Computed values

cubic InAs (F4̄3m), +1.5% axial strain in the [111] direction by GFN1-xTB (tight binding) → mean atomic volume 28.3 Å³ per atom [observed: unstrained InAs (F-43m): volume 27.79 Å³/atom (diffraction)]
Ba₂SrTi₃O₉ (Cmmm), (001) biaxial strain, ε = -1% by PBEsol → energy difference ΔE with respect to the unstrained lattice 3.096 meV atom⁻¹, average in-plane stress (tensile positive) -3.838 GPa
MnSiCO (Cm), (001) biaxial strain, ε = -0.75% by MACE-MPA-0 (machine-learned potential) → energy difference ΔE with respect to the unstrained lattice 1.194 meV atom⁻¹, average in-plane stress (tensile positive) -2.170 GPa
AgCuGeTe3 (Cm) by PBE → average Te-site bond length (4 nearest neighbors) 2.687 Å
CuCl₂ (P4/mmm) by r2SCAN+D3(BJ) → mean Fermi velocity ⟨vF⟩ 4.727 10⁵ m/s
CuSnAlAs2 (Pmmm) by LDA (remark: doubtful) → mean atomic volume 22.0 Å³ per atom
ScN (Fm3̄m), with the lattice vectors of TiN by LDA → density of states within about 0.2 eV of the Fermi energy 0.049 states/eV per atom, shear modulus (VRH average) 254.1 GPa, Hill-averaged Young's modulus 640.6 GPa, elastic constant C11 963.8 GPa, elastic constant C12 186.9 GPa, elastic constant C44 190.0 GPa
CuPt-ordered InGaSb2 (R3m) by PBEsol (remark: without LO-TO splitting) → highest-frequency Γ mode without LO–TO splitting 205 cm^-1